Calculated properties

We ran r2SCAN on FePd3C (R-3m) and found that its volume is 13.8 Å³/atom.

We ran r2SCAN on BeP2O6 (C2) and found that its volume is 11.1 Å³/atom. When BeP2O6 (P21/c) is measured, the volume is 11.51 Å³/atom (diffraction).